Simulation summary

- nitrogen (N) (P42/mnm), at 3 GPa: PBEsol+D3(BJ) calculated smallest direct gap 6.193 eV; vs measured: N2 (Pa-3): optical gap 8.5 eV (film, 6 K, VUV absorption)